First-principles data

* Hf$_2$TiN$_2$ (space group #12): DFT (r2SCAN) V/N 13.0 A^3/atom
* CuZrO$_3$ (copper zirconate) (space group #7): DFT (r2SCAN) V/N 11.3 A^3/atom
* Sc$_3$AsO$_6$ (space group #2): r2SCAN+rVV10 V/N 12.1 A^3/atom
* Hf$_2$GeN$_4$ (space group #51): DFT (r2SCAN) V/N 12.2 A^3/atom
* Ru$_3$As$_2$ (space group #12): r2SCAN+rVV10 V/N 14.6 A^3/atom
* Ge5C2F2 (space group P-1): r2SCAN+rVV10 V/N 18.2 A^3/atom
* Mg$_2$CrTiN$_4$ (space group #12): DFT (r2SCAN) V/N 9.5 A^3/atom
* GaPO$_4$ (gallium phosphate) (space group #20): DFT (r2SCAN) V/N 14.0 A^3/atom [measured: volume 13.89 Å³/atom (diffraction)]
* MnCoRhAs (space group F-43m): DFT (r2SCAN) V/N 13.2 A^3/atom
* Ta10Au (space group I4/mmm): DFT (r2SCAN) V/N 18.0 A^3/atom
* Hf2Zr2Mn3 (space group P6/mmm): DFT (r2SCAN) V/N 18.7 A^3/atom
* Ag$_3$PdGaO$_4$ (space group #129): DFT (r2SCAN) V/N 14.5 A^3/atom